Simulation summary

formula & symmetry & case & functional & remark & result & observed \\
\hline
As₂S₂Se & R3̄m, #166 & with the lattice vectors of Sc₂S₂Se & r2SCAN+D3(BJ) & - & hole eff. mass (directional harmonic avg.) 0.581 mₑ; isotropic shear modulus μ (Hill approximation) 22.67 GPa; Hill-averaged Young's modulus 54.19 GPa; elastic stiffness constant C11 97.40 GPa; elastic stiffness constant C12 27.09 GPa & - \\
PbSn₂ZnS₄ & Pmm2, #25 & - & SevenNet-0 (machine-learned potential) & - & formation energy -0.44 eV atom⁻¹ & - \\
Pd2AgSn & P4/mmm & - & optPBE-vdW & doubtful: it relaxed to a cell whose proportions differ from the given one's by over 8% & formation energy -0.31 eV atom⁻¹ & - \\
TlLiZnS₂ & I4̄m2, #119 & - & AM05 & - & lowest optical phonon frequency at Γ (imaginary shown as negative) 30.34 cm^-1 & - \\
CoCu₃Al₄ & Cmmm, #65 & - & MACE-MPA-0 (machine-learned potential) & - & bulk modulus B 137 GPa & - \\
Hf4BN3 & Pm-3m & - & DFT (r2SCAN) & - & bulk modulus B 258 GPa & - \\
Co₃Zn₂Al & I4/mmm, #139 & - & DFT-PBEsol & - & formation energy -0.21 eV atom⁻¹ & - \\
Fe₂AgS₄ & Fd3̄m, #227 & - & PBEsol+SOC & not the ground state & magnetic moment 0.40 μ_B/atom & - \\
MgLaNi₂In₂ & P3̄m1, #164 & - & MACE-MPA-0 (machine-learned potential) & without LO-TO splitting & highest phonon wavenumber at q = 0 (without LO–TO splitting) 205 cm^-1 & - \\
BaScAgSe₃ & P2₁/m, #11 & ε_biax = +0.8% in the (001) plane & DFT (r2SCAN) & - & cell length a 8.410 Å; cell length b 4.188 Å; length of lattice vector c 9.415 Å; crystal density 5.533 g/cc; nearest-neighbor distance averaged over all atoms 2.767 Å; min. Ba–1NN distance 3.274 Å & - \\
IrCo₅Al₆ & Cmmm, #65 & - & hybrid DFT (HSE06) & - & mean atomic volume 11.5 Å³/atom & - \\
Sc3TiSn2N2 & P3m1 & +1.6% biaxial strain in the (0001) plane & PBEsol+DMFT & - & largest local d moment surviving at long times in the paramagnet 0.167 μ_B; maximum equal-time d-shell moment 1.576 μ_B; m*/m_band 1.106 & - \\
C₄H₈N₁₀O₈ & P1̄, #2 & under 1.5 GPa & HSEsol & - & calculated band gap 3.64 eV & - \\
MgHfN₂ & I4₁/amd, #141 & - & HSEsol & - & calculated smallest valence-to-conduction band gap at the same k-point 1.689 eV & - \\
PtNbMoS₆ & P3m1, #156 & - & r2SCAN+rVV10 & - & calculated band gap 0.00 eV & - \\
Rb₂HgRuF₆ & Fm3̄m, #225 & - & DFT-PBEsol & - & calculated band gap 0.00 eV & - \\
C₁₀H₄Bi₂S₂ & P2₁/c, #14 & - & HSE06+D3(BJ) & - & calculated band gap 0.00 eV & - \\
Ti₄NbCu₃ & P4/mmm, #123 & - & MACE-MPA-0 (machine-learned potential) & doubtful: it relaxed to a cell whose proportions differ from the given one's by over 8% & formation energy -0.03 eV atom⁻¹ & - \\
MgTi₄Co₅ & P4/mmm, #123 & - & DFT (LDA) & doubtful & density of states N(E) averaged over approximately EF ± 0.2 eV 0.989 states/eV per atom; maximum site-projected spin moment 0.000 μ_B & - \\
EuLiP & P6₃/mmc, #194 & - & PBEsol+SOC & - & calculated band gap 0.00 eV & - \\
Na₂La₂NCl₅ & I4/mmm, #139 & - & r2SCAN+rVV10 & doubtful: it includes the strain energy of another functional's geometry & formation energy -1.98 eV atom⁻¹ & - \\
Ba2CoF6 & I4/mmm & - & DFT-PBEsol & - & calculated band gap 0.00 eV & - \\
InGaAlTe₃ & Cm, #8 & ε_biax = +0.8% in the (001) plane & HSE06+D3 & - & calculated band gap 1.84 eV & - \\
Heusler NbCo₂Al & - & 120° spin spiral & DFT (LDA) & - & density of states N(E) averaged over approximately EF ± 0.4 eV 1.081 states/eV per atom; maximum site-projected spin moment 0.351 μ_B; energy relative to the state initialized with parallel spins 32.80 meV per Co atom & NbCo2Al (Fm-3m): ordered moment = 0.67 μB (for Co) \\
Fe₆Co₂MnNi & P4mm, #99 & P4mm site ordering, fraction of unlike pairs = 14% & PBEsol+DMFT & - & largest local d moment surviving at long times in the paramagnet 2.315 μ_B; maximum equal-time d-shell moment 2.618 μ_B & - \\
TiIrCoRu & F4̄3m, #216 & - & r2SCAN+rVV10 & - & density of states N(E) averaged over approximately EF ± 0.2 eV 0.941 states/eV per atom; mean carrier speed at the Fermi energy 2.924 10⁵ m/s; spin polarization near EF -24.51 %; maximum site-projected spin moment 1.907 μ_B & - \\
CrCu2ZnN & P4/mmm & - & DFT-PBEsol & - & crystal density 7.649 g/cc; nearest-neighbor distance averaged over all atoms 2.062 Å; cell length a 3.870 Å; length of lattice vector c 3.747 Å; mean bond length between the Cu site and its 2 nearest neighbours 1.935 Å & - \\
KCaSbCl6 & P312 & - & DFT (r2SCAN) & - & mean atomic volume 31.7 Å³/atom & - \\
Zr2SiC & P63/mmc & - & r2SCAN+SOC & - & mean atomic volume 16.2 Å³/atom & - \\
Rb₂LiAuH₆ & I4/mmm, #139 & +1% strain along [100], no Poisson relaxation & DFT (r2SCAN) & - & calculated smallest valence-to-conduction band gap at the same k-point 3.021 eV & - \\
Ga₄Al₄TeSe₇ & P3m1, #156 & ε_biax = -1.5% in the (0001) plane & PET-MAD-S 1.6+D3(BJ) (machine-learned potential) & - & mean atomic volume 24.7 Å³/atom & - \\
Se & C222₁, #20 & +0.5% [100] uniaxial strain & r2SCAN+D3(BJ) & doubtful: it relaxed to a cell whose proportions differ from the given one's by over 8% & calculated band gap 1.51 eV & unstrained Se (P3121): band gap = 1.74 eV \\